First-principles data

formula, space group, case, theory, remark, result, expt.
Nb2Ru4CuAl3, Amm2, +0.8% biaxial strain in the (010) plane, r²SCAN, -, "density of states within about 0.2 eV of the Fermi level 0.469 states/eV per atom; energy relative to the unstrained cell 1.806 meV/atom; mean in-plane stress, positive in tension 2.576 GPa", -
Mo3W5N8, P-3m1, -, PET-OMat-S (machine-learned potential), "doubtful: the cells may differ in a second way, such as a distortion that only some of them made, so their differences needn't come from the stated change", elastic Debye temperature 622.4 K, -
Cd3HgSTe3, Pm, -, RPBE, -, volume 34.4 Å³/atom, -
Cd2HgZn3Te6, P3m1, -, PBEsol, -, hole mass (harmonic mean over directions) 0.137 m_e, -
Al3PAs2, I-4m2, "-2.25% [100] uniaxial strain, lateral dimensions fixed", RPBE, -, computed band gap 1.43 eV, -
ordered InSe0.5S0.5, P-6m2, -, PET-MAD-S 1.6+D3(BJ) (machine-learned potential), -, formation energy -0.71 eV/atom, -
CdSnO2, P4mm, at 2 GPa, r²SCAN+D3(BJ), without LO-TO splitting, highest zone-center phonon 505 cm-1, -
CsLaMoO5, P4/nmm, -, PBEsol, -, elastic constant C13 19.50 GPa; elastic constant C33 34.63 GPa; elastic constant C44 2.51 GPa; Poisson's ratio (Hill average) 0.374, -
ordered Sn0.5Si0.5O2, P2, -1% (001) biaxial strain, HSE03, -, computed smallest direct gap 4.253 eV, -
NbOsCo3Cu3, P-4m2, -, PBE, -, magnetic moment 0.41 μB/atom, -
CoRu, P6_3/mmc, -, PBEsol, -, lowest optical phonon at the zone centre (negative if imaginary) 119.8 cm⁻¹, -
TiTaCN, R3m, -, PW91, -, density of states within about 0.2 eV of the Fermi level 0.344 states/eV per atom; mean Fermi velocity 6.489 10⁵ m/s, -
hexagonal cadmium sulfide, -, "+2.4% [0001] uniaxial strain, lateral dimensions fixed", PBE+D3, -, computed band gap 1.08 eV, unstrained CdS (P63mc): band gap = 2.4 eV (bulk)
fluorite-type MgF2, Fm-3m, -, r²SCAN, -, volume 9.9 Å³/atom, MgF2 (P42/mnm): volume = 10.88 Å³/atom (diffraction)
ordered ZnSi0.25Ge0.75N2, P1, under uniaxial strain of +2.4% in the [010] direction, PET-OMAD-S (machine-learned potential), -, volume 11.8 Å³/atom, -
ordered In0.8Al0.2As, R3m, -, PET-OMAD-S+D3(BJ) (machine-learned potential), -, shear modulus (Hill average) 26.50 GPa; Young's modulus (Hill average) 69.54 GPa; elastic constant C11 102.5 GPa; elastic constant C12 43.33 GPa; elastic constant C13 38.04 GPa; elastic constant C33 111.5 GPa, -